Calculations on orthorhombic AlLiMnO4 (space group #62) with r²SCAN yield a largest spin moment on one atom of 2.890 μB.
With r²SCAN+rVV10, we obtain for hexagonal Ru3Si2Y (space group #191) (remark: doubtful: the k-mesh, or the interpolation on it, may be too coarse) a density of states within about 0.2 eV of the Fermi level of 0.849 states/eV per atom.
With GGA-PBEsol, we obtain for hexagonal HfMoS4 (space group #187) (lattice parameters set to WMoS4 values) (remark: doubtful) a density of states within about 0.2 eV of the Fermi level of 0.134 states/eV per atom.
Calculations on tetragonal Cu2Sb2Sr (space group #129) (+0.5% isotropic strain within the (001) plane) with PET-OMAD-S (machine-learned potential) yield a volume of 21.9 Å³ per atom.
Calculations on rutile germanium dioxide (-2% isotropic strain within the (001) plane) with GGA-PBE (remark: without LO-TO splitting) yield a highest zone-center phonon of 822 cm⁻¹. Measurements on unstrained GeO2 (rutile, P42/mnm) find a highest zone-centre phonon of 870 cm⁻¹ (B2g Raman).
With GGA-PBE, we obtain for PtCo2Ni (space group P4/mmm) a magnetic moment of 1.16 μB per atom.
With PBE+U, we obtain for cubic Ba2CrO6Sb (space group #225) a volume of 13.6 Å³ per atom.
With GGA-PBE, we obtain for a 2D form of chromium sulfide bromide (+2.4% in-plane uniaxial strain perpendicular to the shortest lattice vector, other dimensions fixed) an ionization energy of 5.96 eV.
With HSE06@PBE, we obtain for orthorhombic germanium selenide (-1% isotropic strain within the (100) plane) a theoretical smallest direct gap of 1.411 eV. Measurements on unstrained GeSe (orthorhombic layered, Pnma) find a smallest direct gap of 1.21 eV (300 K, photoreflectance).
With rev-vdW-DF2, we obtain for rhombohedral Cs3I12In2Li2Rb (space group #160) an electron effective mass of 0.41 electron masses.
Calculations on orthorhombic C2Ge2Si3Sn (space group #25) with GGA-PBE yield a volume of 17.2 Å³ per atom.
With GGA-PBEsol, we obtain for tetragonal BrCo2N (space group #115) a bulk modulus of 99 GPa.